CsRbK2I4 in P2/m (at 4 GPa) was studied in SevenNet-0 (machine-learned potential), where its average volume per atom equals 40.3 Å³ per atom. Within HSE06, GaScIn$_2$N$_4$ in Cm ((100)-plane biaxial strain: -2%) is found to have a longest N–neighbour distance in the first coordination sphere of 2.324 angstrom and a strain component in the direction normal to (100) of 0.993 %. Within r2SCAN, epsilon-Ag$_3$Sn ((001)-plane biaxial strain: +2%) is found to have a minimum optical phonon frequency ω$_{min}$ at the Γ point (imaginary modes negative) of 59.39 cm⁻¹. Within PET-OMat-S (machine-learned potential), PbGeSiN4 in Imma is found to have an average volume per atom of 11.4 Å³ per atom. SrCaSb$_4$ in P$\bar{1}$ ((001)-plane biaxial strain: +0.5%) was studied in r2SCAN+rVV10, where its strain energy equals 0.417 meV per atom and its ⟨σ$_∥$⟩ (tension positive) equals 0.403 GPa. Li3BrICl in Cc was studied in GLLB-SC, where its computed minimum direct band gap equals 7.609 eV. CaNiSn$_2$Ge in I4mm was studied in PBEsol, where its formation energy from the elements equals -0.45 eV/atom. Ni$_4$AlGe$_3$ in Im$\bar{3}$m was studied in PET-OMat-S (machine-learned potential), where its formation energy from the elements equals -0.20 eV/atom. Within TM, orthorhombic KCN in Pmmn is found to have a computed minimum direct band gap of 5.444 eV. Within HSE06, SrNiAgGa in R3m (keeping the SrNiCuGa lattice) is found to have a near-Fermi-level density of states (DOS, window half-width ≈ 0.2 eV) of 0.457 states/eV per atom and an average electron speed at the Fermi level of 7.130 10⁵ m/s. Within r2SCAN, HgTe in F-43m is found to have an average volume per atom of 35.6 Å³ per atom. When it is measured, the volume is 33.70 Å³/atom (diffraction). Within PET-OMAD-S (machine-learned potential), tetragonal rutile SnO$_2$ (-1.5% [110] uniaxial strain) is found to have a strain energy of 2.771 meV per atom and a uniaxial normal stress (compression negative) of -4.965 GPa. Al$_2$Se$_3$ in I4$_1$md was studied in r2SCAN, where its theoretical density equals 3.468 g/cm^3, its average distance from each atom to its closest neighbor equals 2.371 angstrom, its lattice parameter along the a axis equals 7.094 angstrom, its c lattice constant equals 11.07 angstrom and its mean nearest-neighbour (NN) distance of aluminum for a coordination number of 4 equals 2.412 angstrom. As measured, Al2Se3 (α) has a density of 3.9 g/cm³ (300 K). Within PBEsol, K$_2$ScO$_6$Cl in Fm$\bar{3}$m is found to have a formation energy from the elements of -1.09 eV/atom. layered hexagonal MgMoN$_2$ was studied in PBEsol (remark: without LO-TO splitting), where its highest phonon wavenumber at q = 0 (without LO–TO splitting) equals 781 cm⁻¹. K₂MnH₅ in P4/mmm was studied in optB86b-vdW (remark: not the ground state), where its near-Fermi-level density of states (DOS, window half-width ≈ 0.4 eV) equals 0.422 states/eV per atom and its largest atomic spin magnetic moment equals 2.585 μB. MnCuF₆ in R3̄, No. 148 (keeping the MnAgF₆ lattice) was studied in r2SCAN, where its minimum optical phonon frequency ω$_{min}$ at the Γ point (imaginary modes negative) equals -1344 cm⁻¹. Within r2SCAN, Fe$_3$Ga in Immm (+1% [010] uniaxial strain) is found to have a near-Fermi-level density of states (DOS, window half-width ≈ 0.2 eV) of 0.472 states/eV per atom, an average electron speed at the Fermi level of 4.736 10⁵ m/s, a spin polarization near E$_F$ of -33.70 %, a largest atomic spin magnetic moment of 2.734 μB, a strain energy of 0.699 meV per atom and a uniaxial normal stress (compression negative) of 1.826 GPa. Experiment gives unstrained Fe3Ga (Fm-3m) an ordered moment of 1.7 μB (for Fe). Within r2SCAN, W$_3$Rh in Pm$\bar{3}$m (keeping the W$_3$Ag lattice) is found to have a near-Fermi-level density of states (DOS, window half-width ≈ 0.2 eV) of 0.979 states/eV per atom, an average electron speed at the Fermi level of 5.673 10⁵ m/s, a direction-averaged Drude plasma frequency of 7.641 eV and an orientationally averaged ρλ figure of merit of 5.217 10⁻¹⁶ Ω m². Within mBEEF, AuAlS$_2$ in P6$_3$/mmc is found to have an average volume per atom of 19.4 Å³ per atom. Within PBEsol, Ga3Al2As5 in R3m is found to have a minimum optical phonon frequency ω$_{min}$ at the Γ point (imaginary modes negative) of 42.77 cm⁻¹, an average lattice thermal conductivity at room temperature of 29.43 W m⁻¹ K⁻¹, a κ$_L$ (⊥ c, 300 K) of 33.08 W m⁻¹ K⁻¹ and an average lattice thermal conductivity of the isotopically pure crystal at room temperature of 29.83 W m⁻¹ K⁻¹. Within PBEsol, SrAuSn in P6$_3$/mmc (remark: doubtful: it relaxed to a cell whose proportions differ from the given one's by over 8%) is found to have a minimum optical phonon frequency ω$_{min}$ at the Γ point (imaginary modes negative) of 31.27 cm⁻¹. ScNbO$_4$ in C2/m was studied in PBEsol, where its Debye temperature from elastic constants equals 497.9 K. HfZrRu$_2$Sb$_2$ in P$\bar{4}$m2 (-1.2% [110] uniaxial strain) was studied in r2SCAN, where its near-Fermi-level density of states (DOS, window half-width ≈ 0.2 eV) equals 1.239 states/eV per atom, its strain energy equals 1.445 meV per atom and its uniaxial normal stress (compression negative) equals -1.966 GPa.